Calculated properties

compound	symmetry	system	theory	remark	result	experiment
trigonal zinc telluride ZnTe	No. 164	neutral antisite Zn on the Te sublattice, 36-atom supercell	PBEsol+D3(BJ)	-	calculated largest energy gap near the Fermi level 0.836 eV; calculated ε(lowest unoccupied) − ε(highest occupied) 0.000 eV	undoped ZnTe (phase not stated): band gap = 2.26 eV (300 K, direct; zincblende and wurtzite not distinguished)
Th3P4-type La<sub>3</sub>Te<sub>4</sub>	-	Cl substituting for Te, 1-in-16 replacement	r2SCAN+SOC	doubtful: it includes the strain energy of another functional's geometry	substitution energy -0.52 eV	-
Zr4CoAg	P4/mmm	-	DFT-PBEsol	-	transverse acoustic velocity v<sub>T</sub> in polycrystalline form 2.437 km s⁻¹; elastic-constant Debye temperature T<sub>D</sub> 304.6 K	-
delafossite AgAlO<sub>2</sub>	No. 166	Cr substituting for Al, 1-in-16 replacement	hybrid DFT (HSE06)	-	calculated largest energy gap near the Fermi level 2.675 eV; calculated ε(lowest unoccupied) − ε(highest occupied) 2.675 eV; total magnetization of the cell 3 μ_B; maximum atom-resolved spin moment 2.879 μ_B	undoped AgAlO2 (3-layer polytype, R-3m): band gap = 3.2 eV (powder, diffuse reflectance)
WMo2VTe8	Pmm2	neutral Te vacancy (site 3 of 4), 24-atom cell, from the pure elements	r2SCAN+rVV10	doubtful: the cell, or its vacuum, may be too small for this result	defect formation enthalpy ΔH<sub>f</sub> 1.98 eV	-
orthorhombic In<sub>5</sub>AlP<sub>4</sub>Sb<sub>2</sub>	No. 25	neutral antisite Sb on the In sublattice (next to 2 P and 2 Sb), 24-atom supercell	DFT (r2SCAN)	-	total magnetization of the cell 0.063 μ_B; maximum atom-resolved spin moment 0.017 μ_B	-
cubic ZnS	-	Ir substituting for Zn, 1-in-16 replacement	MACE-MPA-0 (machine-learned potential)	-	substitution energy 3.50 eV	-
orthorhombic yttrium nickel palladium arsenide Y<sub>2</sub>NiPdAs<sub>2</sub>	No. 26	-	r2SCAN-L	doubtful: it includes the strain energy of another functional's geometry	formation enthalpy -1.14 eV per atom	-
tetragonal strontium bismuth arsenide Sr<sub>5</sub>BiAs<sub>2</sub>	No. 140	neutral Sr vacancy (3-fold site), 32-atom cell, chemical potentials of the pure elements	DFT (r2SCAN)	-	defect formation enthalpy ΔH<sub>f</sub> 1.72 eV	-
paraelectric SbSI	No. 62	Hg substituting for Sb, 1-in-8 replacement	r2SCAN+D3(BJ)	-	a 8.680 Å; unit-cell parameter b 4.013 Å; lattice parameter c 10.42 Å; ⟨d⟩ from the doped site to its 3 NNs 2.722 Å; ΔV/V (per-atom volumes) 0.153 %	-
tetragonal Ag<sub>4</sub>CuIn intermetallic	No. 123	-	DFT-PBEsol	-	volume 16.7 Å³/atom	-
monoclinic barium calcium indium antimonide Ba<sub>2</sub>CaIn<sub>2</sub>Sb<sub>4</sub>	No. 12	-	hybrid DFT (HSE06)	doubtful: it includes the strain energy of another functional's geometry	formation enthalpy -0.84 eV per atom	-